Simulation summary

CsLiTe [Pnma] was studied in PBEsol, where its modulus of rigidity (Hill average) equals 7.06 GPa, its aggregate Young's modulus Y (VRH) equals 17.89 GPa, its polycrystalline Poisson's ratio ν (Hill average) equals 0.268, its longitudinal sound velocity vl (polycrystalline) equals 2.391 km/s and its aggregate shear-wave velocity VS equals 1.346 km/s.
Within HSE06, triclinic Zn4Cd2Se4STe [#1] is found to have a computed min. direct gap of 2.144 eV.
Within HSE06, rhombohedral SnPb4S4Se [#160] is found to have a formation enthalpy of -0.53 eV atom⁻¹.
MoCl3 [R-3c] was studied in PBEsol, where its average volume per atom equals 21.3 Å^3/atom. Experiment gives MoCl3 (C2/c) a volume of 22.32 Å³/atom (diffraction).
shcherbinaite (vanadia) (biaxially strained by +1.5% in the (100) plane) was studied in r2SCAN, where its a-axis length equals 3.508 Å, its lattice constant b equals 11.69 Å, its lattice parameter c equals 4.443 Å, its theoretical density equals 3.315 g cm⁻³, its mean NN distance equals 1.686 Å and its shortest center-to-vertex distance in the V coordination polyhedron equals 1.573 Å. In experiments on V2O5 (Pmmn), a = 11.51, c = 4.37 Å (single crystal, on the paper's own axes). In experiments on unstrained V2O5 (Pmmn), the density is 3.352 g/cm³ (295.75 K, pyknometry).
Within BLYP+D3, monoclinic In3Zn3As2PTe3 [#8] (remark: doubtful: the gap is so narrow that the bands may be inverted) is found to have an orientationally averaged effective hole mass (harmonic average) of 0.278 m_e.
Within LDA, stannite CoCu2SiS4 (remark: not the ground state) is found to have a computed band gap Eg of 0.00 eV.
Within r2SCAN, orthorhombic ZrSnO4 (zirconium tin oxide) [#65] (at 2 GPa) is found to have an average volume per atom of 12.4 Å^3/atom.
Within SevenNet-l3i5 (machine-learned potential), monoclinic Zn2Cd4Se3STe2 [#5] (remark: without LO-TO splitting) is found to have a highest phonon wavenumber at q = 0 (without LO–TO splitting) of 247 cm^-1.
Within SCAN, tetragonal RhPtIrAl3 intermetallic [#99] (remark: doubtful: it includes the strain energy of another functional's geometry) is found to have a formation enthalpy of -1.22 eV atom⁻¹.
Within PBEsol, monoclinic ZnCdMgSeS2 [#5] is found to have an average volume per atom of 23.1 Å^3/atom.
Within r2SCAN, Zn3SSe2 [I-4m2] (+2.4% biaxial strain in the (001) plane) is found to have an average volume per atom of 22.0 Å^3/atom.